## antifluorite sodium selenide
LDA results
V/N: 25 Å³/atom
measured: volume = 26.31 Å³/atom (diffraction)

## ZrZn3 (P63/mmc)
PBEsol results
V/N: 16 Å³/atom

## CuPt-ordered GaAs$_{0.5}$Sb$_{0.5}$ (R3m), biaxial ε$_∥$ = -1.5%, (0001) plane
r2SCAN results
V/N: 25 Å³/atom

## water (P4$_2$nm)
LDA results
V/N: 5 Å³/atom
measured: H2O (R-3): volume = 8.32 Å³/atom (diffraction)

## thallium gallium titanium sulfide (TlGaTi$_2$S$_6$) (Pmm2), biaxial ε$_∥$ = -0.8%, (001) plane
LDA results
V/N: 22 Å³/atom

## TaP (P-6m2)
r2SCAN results
V/N: 16 Å³/atom

## B3NPAs (P3m1)
PBEsol results
V/N: 10 Å³/atom

## ZrTiSiGe (Pm)
PBEsol results
V/N: 16 Å³/atom

## yttrium scandium indium nitride (YScInN$_3$) (P$\bar{3}$m1), P$\bar{3}$m1-ordered, unlike-pair fraction 33%
PET-OMAD-S (machine-learned potential) results
V/N: 13 Å³/atom

## magnesium cadmium zinc oxide (MgCdZn$_2$O$_4$) (P3m1)
SevenNet-l3i5 (machine-learned potential) results
V/N: 13 Å³/atom

## ZnSnN2 (P-6m2)
PBE+D3(BJ) results
V/N: 15 Å³/atom

## lithium palladium antimonide (LiPd$_2$Sb) (Fm$\bar{3}$m)
PW91 results
V/N: 16 Å³/atom

## Fe$_2$CoNi$_5$ intermetallic (Pmmm)
SevenNet-0 (machine-learned potential) results
V/N: 11 Å³/atom

## cubic thallium(I) iodide
r2SCAN+rVV10 results
V/N: 37 Å³/atom
measured: volume = 36.99 Å³/atom (diffraction)

## Ge1 Sc2 Se2 Te2 (R3m)
rVV10 results
V/N: 27 Å³/atom

## CrO3 (Ama2), +1.6% biaxial strain in the (010) plane
PBE+D3(BJ) results
V/N: 15 Å³/atom
measured: unstrained CrO3 (Ama2): volume = 14.71 Å³/atom (diffraction)